compound; symmetry; system; functional; remark; result; lab value
C4H10N2O4; P212121; at 2 GPa; DFT-LDA; -; mean atomic volume 6.9 Å³ per atom; C4H10N2O4 (P212121) at ambient pressure: volume 8.11 Å³/atom (diffraction)
Cd₄Mg₃S₂Se₅; R3m, No. 160; +2.4% biaxial strain in the (11-20) plane; HSE; doubtful: two programs disagree under PBEsol; mean nearest-neighbor separation 2.752 Å; -
Sn3Ge12Si; R3m; -; SevenNet-l3i5 (machine-learned potential); -; formation energy from the elements 0.03 eV per atom; -
Ti2V3Rh; R-3m; -; HSE; -; lowest optical phonon frequency at Γ (imaginary shown as negative) 171.2 cm^-1; -
intermetallic Ti₃Zn₅; Pmmm, No. 47; -; AM05; -; magnetic moment 0.00 μ_B/atom; -
intermetallic Hf₂Co₂Cu; P4/mbm, No. 127; -; PET-OMat-S (machine-learned potential); -; "shear modulus (VRH average) 43.64 GPa; VRH Young's modulus 119.2 GPa; C11 188.3 GPa; C12 117.5 GPa; C13 135.2 GPa; C33 181.2 GPa"; -
strontium magnesium iridium silicide (SrMg₂Ir₄Si₄); I4̄2m, No. 121; -; mTASK; -; density of states within about 0.4 eV of the Fermi energy 0.342 states/eV per atom; -
intermetallic VMo₃; Fm3̄m, No. 225; at 2.5 GPa; GGA-PBEsol; -; "R at 589 nm 57.34 %; 589 nm refractive index 3.627; extinction coefficient κ (λ = 589 nm) 3.549; 193 nm refractive index 0.762; extinction coefficient κ (λ = 193 nm) 2.855"; -
Pd2Au2Al; I4/mmm; -; HSE; -; density of states within about 0.2 eV of the Fermi energy 0.246 states/eV per atom; -
CuInGe₂O₆; R3, No. 146; -; TM; -; density of states within about 0.2 eV of the Fermi energy 0.453 states/eV per atom; -
hafnium tungsten titanium carbide (HfWTi₃C₅); R3m, No. 160; -; PET-MAD-S 1.6 (machine-learned potential); -; mean atomic volume 10.7 Å³ per atom; -
Cu₂SiS₃; Cm, No. 8; -; r²SCAN; -; E − E(Cc ordering) 130.5 meV/atom; -
intermetallic ScMnPt₄; F4̄3m, No. 216; -; rMS-RPBEl; -; "density of states within about 0.2 eV of the Fermi energy 0.626 states/eV per atom; DOS spin polarization near E_F -33.61 %; largest single-site spin moment (m_max) 4.292 μB"; -
intermetallic HfZrGa₂; I4₁md, No. 109; -; HSE; -; computed electronic band gap 0.00 eV; -
NbMoWReSe₈; Pmm2, No. 25; -0.75% biaxial strain in the (010) plane; GFN1-xTB (tight binding); -; computed electronic band gap 0.00 eV; -
rorisite (CaFCl); -; +2.4% biaxial strain in the (001) plane, other dimensions held; PET-OMAD-S (machine-learned potential); without LO-TO splitting; highest optical phonon frequency at Γ 315 cm^-1; -